Simulation summary

With HSEsol, we obtain for Ru3Co2 in I4/mmm (-1.2% uniaxial strain along [001]) an average DOS within approximately ±0.2 eV of the Fermi level of 0.604 states/eV per atom, a spin polarization P close to the Fermi level of -11.10 % and a largest on-site spin moment of 2.160 Bohr magnetons.
With r²SCAN+D3(BJ), we obtain for PNS2Cl6 in Immm a mean atomic volume of 23.2 Å3/atom.
In the lab, CW2 (phase not stated) shows a Debye temperature of 330 K. With hybrid DFT (HSE06), we obtain for alpha-CW2 in P-3m1 a Debye temperature from elastic constants of 468.5 K.
Experimentally, Pt3Co (Pm-3m) has a saturation moment per atom of 0.61 μB. Calculations on L12-ordered Pt3Co with LDA (VWN) yield a net magnetic moment μ of 0.68 μB/atom.